K2CuF4 (I4/mmm): theory against experiment

Density
- lab: 3.29 g/cm³
- calculated, r²SCAN+rVV10: 3.45 g/cm³
- calculated, r²SCAN+U: 3.36 g/cm³
- calculated, r2SCAN meta-GGA: 3.39 g/cm³

Volume
- lab: 15.64 Å³/atom (diffraction)
- calculated, r²SCAN+U: 15.38 Å³/atom
- calculated, r2SCAN meta-GGA: 15.25 Å³/atom
- calculated, r²SCAN+rVV10: 14.96 Å³/atom